{"compound": "beta-NaFeO2-type GaLiS₂", "method": "HSE", "computed smallest direct gap [eV]": 4.24, "experiment": "band gap 4.15 eV (orthorhombic Pna21, single crystal, optical absorption)"}
{"compound": "AlGeTe", "space_group": "R-3m", "method": "HSE", "computed smallest direct gap [eV]": 1.28}
{"compound": "Zn4OS3", "space_group": "P-43m", "method": "r²SCAN", "computed smallest direct gap [eV]": 1.54}
{"compound": "cobalt ludwigite (Co₃O₅B)", "method": "HSE", "computed smallest direct gap [eV]": 2.97, "D_calc [g/cc]": 5.43, "energy above the convex hull of competing phases [meV atom⁻¹]": 55}
{"compound": "SiC₄N₄H₁₀", "space_group": "C2/c", "method": "r²SCAN", "computed smallest direct gap [eV]": 3.78}
{"compound": "benitoite-type TiBaSi₃O₉", "method": "HSE", "computed smallest direct gap [eV]": 5.11, "computed energy gap including spin-orbit interaction [eV]": 5.08}
{"compound": "orthorhombic NdBO₃", "method": "HSE", "remark": "4f levels left out", "computed smallest direct gap [eV]": 6.42}
{"compound": "Nb₃KO₈", "space_group": "P2₁/c", "method": "HSE", "computed smallest direct gap [eV]": 4.60, "computed energy gap including spin-orbit interaction [eV]": 4.56, "D_calc [g/cc]": 4.60, "energy above the convex hull of competing phases [meV atom⁻¹]": 51, "experiment": "Nb3KO8 (Cmcm): optical gap 3.7 eV (at an unstated temperature, on a powder)"}
{"compound": "ZnCaF₄", "space_group": "I4₁/a", "method": "GGA-PBEsol", "computed smallest direct gap [eV]": 5.23}
{"compound": "Cd₄MgS₅", "space_group": "I4̄", "method": "HSE", "computed smallest direct gap [eV]": 2.59}
{"compound": "Al₂ZnGeN₄", "space_group": "I4̄2m", "method": "HSE", "computed smallest direct gap [eV]": 4.28}
{"compound": "Al₄C₂SeS", "space_group": "I4̄", "method": "HSE", "computed smallest direct gap [eV]": 2.28}
{"compound": "TiSi₂O₆", "space_group": "C2", "method": "HSE", "computed smallest direct gap [eV]": 6.21}
{"compound": "Si2Se", "space_group": "Cmcm", "method": "HSE", "computed smallest direct gap [eV]": 0.50}
{"compound": "ScBiTe₃", "space_group": "R3m", "method": "HSE06+D3", "computed smallest direct gap [eV]": 1.19, "D_calc [g/cc]": 7.08, "energy above the convex hull of competing phases [meV atom⁻¹]": 22}
{"compound": "Er₂TeO₆", "space_group": "P4₂/mnm", "method": "HSE", "remark": "4f levels left out", "computed smallest direct gap [eV]": 4.69, "computed energy gap including spin-orbit interaction [eV]": 4.69}
{"compound": "Hg₂MgSe₃", "space_group": "Imm2", "method": "HSE", "computed smallest direct gap [eV]": 0.93, "computed energy gap including spin-orbit interaction [eV]": 0.83}
{"compound": "U₂BaO₇", "space_group": "I4₁/amd", "method": "HSE", "computed smallest direct gap [eV]": 4.04}
{"compound": "2H delafossite AlAgO₂", "method": "r²SCAN0", "computed smallest direct gap [eV]": 5.16, "D_calc [g/cc]": 6.39, "energy above the convex hull of competing phases [meV atom⁻¹]": -42}
{"compound": "Sn₃Ba₂O₈", "space_group": "C2/m", "method": "HSE", "computed smallest direct gap [eV]": 4.45}
{"compound": "chalcopyrite GaCuS₂", "method": "r²SCAN+rVV10", "computed smallest direct gap [eV]": 1.28, "experiment": "band gap 2.35 eV (powder, 295 K, diffuse reflectance)"}
{"compound": "Cd₂MgSe₃", "space_group": "Imm2", "method": "HSE", "computed smallest direct gap [eV]": 2.16}
{"compound": "Ga₂SiTe", "space_group": "I4̄2d", "method": "r²SCAN+rVV10", "computed smallest direct gap [eV]": 1.18}
{"compound": "verbeekite (PdSe₂)", "method": "HSE", "computed smallest direct gap [eV]": 1.02, "D_calc [g/cc]": 6.90, "energy above the convex hull of competing phases [meV atom⁻¹]": 36, "experiment": "PdSe2 (distorted pyrite-type orthorhombic, Pbca): density 6.77 g/cm³"}